MnP-type iron arsenide (Pnma)
functional: rev-vdW-DF2
average volume per atom: 13.3 Å³/atom
observed: volume = 13.81 Å³/atom (diffraction)

In3Ga4P7 (R3m), -3% biaxial strain parallel to (0001)
functional: DFT (PBEsol)
average volume per atom: 21.3 Å³/atom